Simulation summary

Formula & Space group & Case & Functional & Remark & ω$_{max}$(Γ) [1/cm] & lab value \\
\hline
GeS$_{2}$ & Pna2$_{1}$ & - & r2SCAN & without LO-TO splitting & 420 & - \\
Ta$_{3}$Pd$_{2}$ & I4/mmm & - & PBEsol & without LO-TO splitting & 189 & - \\
NbFe$_{4}$ & I4/mmm & - & PBEsol & without LO-TO splitting & 297 & - \\
Au$_{2}$In$_{2}$Se$_{3}$S & Pm & - & PBEsol+D3(BJ) & doubtful: it relaxed to a cell whose proportions differ from the given one's by over 8%; without LO-TO splitting & 350 & - \\
Cs$_{2}$ZrSe$_{3}$ & Cmcm & - & r2SCAN & without LO-TO splitting & 294 & - \\
Au2Cu2SnSb & I4mm & - & r2SCAN & without LO-TO splitting & 173 & - \\
Ca$_{2}$ICl$_{3}$ & Cm & - & r²SCAN+rVV10 & without LO-TO splitting & 278 & - \\
rock-salt InP & Fm-3m & -0.75% uniaxial strain along [111] & LDA & without LO-TO splitting & 180 & unstrained InP (zinc blende, F-43m): highest zone-centre phonon = 302 cm⁻¹ (confocal micro-Raman) \\
wolframite-type ZnMoO$_{4}$ & - & +3% strain applied along the [001] axis & r2SCAN & without LO-TO splitting & 877 & unstrained ZnMoO4 (P2/c): highest zone-centre phonon = 878 cm⁻¹ (powder, FT-Raman) \\
Hf$_{2}$PtSe$_{4}$Te$_{2}$ & P3m1 & - & rev-vdW-DF2 & without LO-TO splitting & 216 & - \\
PdAu$_{3}$N & Pm$\bar{3}$m & - & SevenNet-l3i5 (machine-learned potential) & without LO-TO splitting & 462 & - \\
YScZn4 & C2/m & on the lattice of YScAg4 & PBEsol & without LO-TO splitting & 209 & - \\
In$_{2}$BN$_{2}$P & Imm2 & - & PET-OMat-S (machine-learned potential) & without LO-TO splitting & 873 & - \\
Hg$_{2}$B & P$\bar{3}$m1 & - & r2SCAN & without LO-TO splitting & 585 & - \\
Ge3In2S6 & R3m & on the lattice of Ge3Bi2S6 & r²SCAN+rVV10 & without LO-TO splitting & 309 & - \\
Ca4Sc6O13 & I-43m & - & r2SCAN & without LO-TO splitting & 692 & - \\